Simulation summary

In3As2Sb [I-4m2]
functional: PBE
energy of formation: -0.18 eV/atom

RuCoTiSi6 [I4mm]
functional: PBE
energy of formation: -0.35 eV/atom

Mg2Co3Ni3C2 [P-4m2], -3% biaxial strain in the (001) plane
functional: LDA
strain normal to the (001) plane: 1.870 %

La2ZnVO6 [P4/mmm], on the lattice of Nd2ZnVO6
functional: PBEsol
remark: doubtful
density of states within about 0.2 eV of the Fermi level: 0.303 states/eV per atom

orthorhombic AsTaS4 [Cmmm]
functional: MACE-MPA-0 (machine-learned potential)
lowest optical phonon at the zone centre (negative if imaginary): -85.05 cm⁻¹

monoclinic TiMo2SnSe8 [C2/m], uniaxial strain ε = -1% along [001]
functional: PET-MAD-S 1.6 (machine-learned potential)
volume: 23.5 Å³/atom

tetragonal NbTiO4 [I-4m2]
functional: WC
net moment: 0.10 μB/atom

Ga4Se3S [P3m1]
functional: r2SCAN+D3(BJ)
remark: doubtful
mean electron mass: 0.18 m_e

tetragonal Co3Ni2Si10 [I4/mmm], under biaxial strain of -2.4% in the (110) plane, other dimensions fixed
functional: MACE-MPA-0 (machine-learned potential)
energy relative to the unstrained cell: 21.12 meV/atom
mean in-plane stress, positive in tension: -11.45 GPa

2H-tungsten diselenide, under biaxial strain of +2% in the (0001) plane, other dimensions fixed
functional: optB88-vdW
remark: without LO-TO splitting
top optical phonon: 288 cm-1
measured: unstrained WSe2 (P63/mmc): highest zone-centre phonon = 310 cm⁻¹ (resonant Raman scattering)

tetragonal Sc3GaAlN5 [I4mm], (001) biaxial strain, ε = +0.75%
functional: PBEsol
remark: doubtful: the gap is so narrow that the bands may be inverted
mean electron mass: 0.22 m_e

monoclinic Hf2Ti3B2C3 [Cm]
functional: PBE
energy of formation: -0.65 eV/atom

tetragonal ordered W0.75Mo0.25O3 [P4mm]
functional: GLLB-SC
calculated band gap: 1.82 eV

monoclinic NiAuSn6Bi2 [C2], (010) biaxial strain, ε = -2.25%
functional: PBE
density of states within about 0.2 eV of the Fermi level: 0.444 states/eV per atom

Ta2NbN3 [Imm2]
functional: PBEsol
volume: 11.2 Å³/atom

hexagonal LiMnF3 [P6322]
functional: PBE+U
remark: not the ground state
largest spin moment on one atom: 4.588 μB

B1 rubidium iodide
functional: PBE
static permittivity: 5.7
measured: static permittivity = 5 (NaCl structure, 350 K)

Cs2ZrBr3I3 [R3m], +2% biaxial strain in the (0001) plane
functional: r2SCAN
lattice constant a: 8.327 Å
lattice constant c: 19.45 Å
density: 4.170 g/cm³
mean distance to the nearest neighbour: 3.024 Å
shortest distance from I to its first shell of neighbours: 2.898 Å
longest distance from I to its first shell of neighbours: 2.898 Å

hexagonal Be3AlPBi2 [P-6m2], at 4 GPa
functional: PBE
density of states within about 0.2 eV of the Fermi level: 0.231 states/eV per atom

trigonal HfMoSi2C4 [P3m1]
functional: r2SCAN
volume: 12.3 Å³/atom

orthorhombic MgZnCu [Imma], uniaxial strain ε = +2.4% along [100]
functional: LDA
calculated band gap: 0.00 eV

monoclinic AlTaO4 (aluminium tantalate) [C2/m], (001) biaxial strain, ε = +1.5%
functional: PBE
remark: doubtful
hole mass (harmonic mean over directions): 3.140 m_e

cubic V6GaSi [Pm-3]
functional: PBEsol
density of states within about 0.2 eV of the Fermi level: 1.619 states/eV per atom

CsBa2AsBr2 [P-6m2], +1.5% biaxial strain in the (0001) plane
functional: PET-OMAD-S+D3(BJ) (machine-learned potential)
volume: 38.5 Å³/atom